Computed values

Co11TiEr (space group No. 44) by PBE → lattice parameter a 4.663 angstrom, b-axis length 8.315 angstrom, cell length c 8.297 angstrom
Ni3LaSr2O7 (space group No. 25) by r2SCAN → largest on-site spin moment 1.460 Bohr magnetons
LaFeSn2 (space group Cmcm) by PBE → ΔE_f -0.35 eV per atom
InN, +3% biaxial strain in the (0001) plane by MACE-MPA-0 (machine-learned potential) → lowest zone-centre optic mode frequency (negative when imaginary) 94.07 1/cm
Nb by PBE → volume 18.2 Å^3/atom [experiment: volume = 17.98 Å³/atom (diffraction)]
MnTaB4 (space group No. 160), +1% biaxial strain in the (0001) plane by PBEsol → volume 8.8 Å^3/atom
HfMoN2 (space group P-6m2) by PBE → ΔE_f -0.91 eV per atom
SnGePb3 (space group Cm) by PBEsol → density of electronic states g(E) within roughly 0.2 eV on either side of the Fermi level 0.232 states/eV per atom